crystal	space group	system	method	remark	ω_max(Γ) [cm^-1]	expt.
rhombohedral RbKPtH2	R3m	-	r2SCAN	without LO-TO splitting	2047	-
monoclinic LiHgBr3	C2/m	+1% biaxial strain in the (001) plane, other dimensions held	HSE06+D3(BJ)	without LO-TO splitting	289	-
Cu2Al2SeS3	C2	-	PBEsol	without LO-TO splitting	430	-
TiAl3-type TaPd3	-	-	EAM (force field)	without LO-TO splitting	188	-
tetragonal Sr2TiRuO6	I4/m	at 5 GPa	SevenNet-l3i5 (machine-learned potential)	without LO-TO splitting	780	-
rhombohedral Ga5P3Sb2	R3m	+1% biaxial strain in the (11-20) plane	r2SCAN	without LO-TO splitting	359	-
β-Cu2HgI4	-	+3% uniaxial strain along [001], other dimensions held	PBEsol	without LO-TO splitting	147	-
AgIrS2	P-3m1	on the lattice of NaIrS2	r2SCAN+D3(BJ)-ATM	without LO-TO splitting	331	-
tetragonal Au2AgZn	P4/mmm	-	PBEsol	without LO-TO splitting	177	-
tetragonal La5YAu4Li2	I4mm	-	PBEsol	without LO-TO splitting	292	-
trigonal Zr3SSeTe4	P3m1	+2% biaxial strain in the (0001) plane	r2SCAN+rVV10	without LO-TO splitting	271	-
rhombohedral CsBrF6	R-3m	-	PBEsol	without LO-TO splitting	554	CsBrF6 (R-3): highest zone-centre phonon = 562 cm⁻¹ (powder, Raman)
tetragonal HfRuCuSi2	I-4m2	-	r2SCAN	without LO-TO splitting	531	-
Ag2VPO6	C2/m	+1% biaxial strain in the (010) plane	r2SCAN	without LO-TO splitting	1058	-
MgAs2S6	C2/m	-	r2SCAN	doubtful: it relaxed to a cell whose proportions differ from the given one's by over 8%; without LO-TO splitting	446	-
trigonal ReFeCo	P3m1	-	PET-OMat-S (machine-learned potential)	without LO-TO splitting	265	-